crystal  symmetry  case  functional  remark  result  expt.
ordered Sn$_{0.25}$Si$_{0.75}$  C2  using the GeSi$_{3}$ cell parameters  r2SCAN+rVV10  -  density of states within about 0.2 eV of the Fermi level 0.144 states/eV per atom  -
GeO2  Fddd  -  PBEsol  doubtful  mean distance to the nearest neighbour 1.748 Å; lattice constant b 10.27 Å; mean distance from the Ge site to its 4 nearest neighbours 1.753 Å  -
WAl$_{5}$  P6$_{3}$22  -  EAM (force field)  -  volume 16.9 Å³/atom  -
CuPt-ordered Al$_{0.5}$Ga$_{0.5}$As  -  -  HSE06  -  calculated band gap 1.74 eV  -
MgCd$_{2}$STe$_{2}$  Imm2  -  PET-OMat-S (machine-learned potential)  -  bulk modulus 40 GPa  -
IrNiSi  F$\bar{4}$3m  -  PBEsol  doubtful: the cell is unstable against strain in DFT  elastic constant C11 224.6 GPa; elastic constant C12 219.2 GPa; elastic constant C44 -33.25 GPa  -
ScAlO3  C2/m  -1.5% biaxial strain in the (001) plane  LDA  -  volume 9.9 Å³/atom  unstrained ScAlO3 (Pnma): volume = 9.30 Å³/atom (diffraction)
PbSi$_{9}$  R3m  -  PET-OMat-S (machine-learned potential)  -  bulk modulus 73 GPa  -
LuAlHfO$_{5}$  Amm2  -  MACE-MPA-0 (machine-learned potential)  -  volume 13.2 Å³/atom  -
LaPd$_{2}$Ge$_{2}$  I4/mmm  under an applied pressure of 4 GPa  PET-MAD-S 1.6 (machine-learned potential)  -  lowest optical phonon at the zone centre (negative if imaginary) 77.17 cm⁻¹  -
cubic perovskite cesium cadmium fluoride  Pm$\bar{3}$m  -  PBE+D3(BJ)  -  calculated smallest direct gap 4.578 eV  -
WTiSTe3  P-3m1  -  rev-vdW-DF2  -  density 7.350 g/cm³; mean distance to the nearest neighbour 2.643 Å; lattice constant a 3.533 Å; lattice constant c 27.03 Å; mean distance from the Ti site to its 6 nearest neighbours 2.619 Å  -
Mg$_{3}$O$_{2}$S  P$\bar{3}$m1  -  revPBE  -  calculated band gap 0.60 eV  -
V2TiMoO8  Cmmm  -  PBE  -  volume 10.6 Å³/atom  -
ordered Hf$_{0.5}$Ti$_{0.5}$O$_{2}$  P2$_{1}$  +3% [001] uniaxial strain  r²SCAN  -  lattice constant a 4.953 Å; lattice constant b 4.977 Å; lattice constant c 5.288 Å; density 7.503 g/cm³; mean distance to the nearest neighbour 1.980 Å; shortest distance from O to its first shell of neighbours 1.866 Å  unstrained Hf0.5Ti0.5O2 (Pbcn): density = 7.21 g/cm³
CoFeSe2  P-4m2  -  LDA  -  density of states within about 0.2 eV of the Fermi level 0.487 states/eV per atom; mean Fermi velocity 3.466 10⁵ m/s  -
WO$_{3}$ (tungsten trioxide)  Pm$\bar{3}$m  -  PBEsol  without LO-TO splitting  highest zone-center phonon frequency 583 cm-1  -
ordered W$_{0.5}$Mo$_{0.5}$GeSi  Cm  -  SevenNet-l3i5 (machine-learned potential)  -  volume 14.6 Å³/atom  -
MnFe$_{2}$Co  Cmmm  biaxially strained by +4.5% in the (100) plane  PET-OMat-S (machine-learned potential)  -  volume 11.8 Å³/atom  -
CsS$_{2}$O$_{6}$  R$\bar{3}$m  -  MACE-MPA-0 (machine-learned potential)  -  formation energy -0.72 eV/atom  -
L12 PdPt$_{3}$  -  -  PBEsol  -  bulk modulus 269 GPa  -
W2MoSi6  C222  -1% biaxial strain in the (001) plane  BLYP  -  calculated band gap 0.00 eV  -
TiMo  R-3m  -  LDA  -  density of states within about 0.2 eV of the Fermi level 1.276 states/eV per atom; mean Fermi velocity 4.109 10⁵ m/s  -
ordered CdS$_{0.5}$Se$_{0.5}$  C2  -  SCAN  doubtful: it includes the strain energy of another functional's geometry  energy relative to the I212121 order 0.465 meV/atom  -